Simulation summary

S in C2/c; rev-vdW-DF2; theoretical direct band gap 1.347 eV
La₂RbTlO₄ in P6̄m2, using the CsRbLa₂O₄ cell parameters; GW (G0W0@r²SCAN); theoretical energy gap 3.00 eV
PtRu₃ in Imm2; r2SCAN; cell volume per atom 13.9 A^3/atom
MgSbS₂I in C2/m, using the MgSbSe₂I cell parameters; DD-r²SCANH; theoretical energy gap 2.06 eV
Mo₅V₂ in C2/m; r2SCAN; elastic Debye temperature θ_D 461.1 K
Ti₂BaO₅ in C2/m; HSE06 (remark: doubtful: the cells may differ in a second way, such as a distortion that only some of them made, so their differences needn't come from the stated change); theoretical energy gap 3.32 eV [measured: Ti2BaO5 (C2): band gap = 3.4 eV (single crystal, optical absorption edge)]
NpSi in P21/m, +4.5% biaxial strain in the (100) plane; PBEsol; perpendicular strain ε_⊥ along the (100) normal -3.172 %
LaFeSi in P4/nmm, +1.5% biaxial strain in the (100) plane; optB88-vdW; near-Fermi-level density of states (DOS, window half-width ≈ 0.2 eV) 0.962 states/eV per atom; strain energy 3.903 meV per atom; mean biaxial stress (tension positive) 2.018 GPa
Ga₃CrMn₂ in P4/mmm; r2SCAN (remark: not the ground state); calculated density 7.153 g/cc; nearest-neighbor distance averaged over all atoms 2.695 Å; lattice parameter a 2.779 Å; c lattice constant 22.31 Å; mean bond length between the Cr site and its 12 nearest neighbours 2.745 Å
Al₄Ga₂AsSb₅ in Pmm2; r2SCAN; E_f -0.28 eV/atom
In₃N₂Sb in P31m; PET-OMAD-S (machine-learned potential); bulk modulus B 81 GPa
AuCo₇ in Fm3̄m; revTPSS; net magnetization 1.54 μB/atom